Calculated properties

SrF2 (Pnma) by DFT-HSE06 → atomic volume 14.9 A^3/atom; vs experiment: SrF2 (Fm-3m): volume 15.54 Å³/atom (diffraction)
RhRu<sub>2</sub>Li (P3m1) by DFT-r2SCAN → atomic volume 13.5 A^3/atom